In3PAs2 (Cmc2_1) by mBJ → calculated band gap 0.93 eV; vs lab value: In3PAs2 (alloy, F-43m): band gap 0.7 eV (0 K, transmission edge and photoluminescence)
AlB5N3Sb3 (C2) by PBEsol (remark: doubtful: it includes the strain energy of another functional's geometry) → formation enthalpy 0.13 eV per atom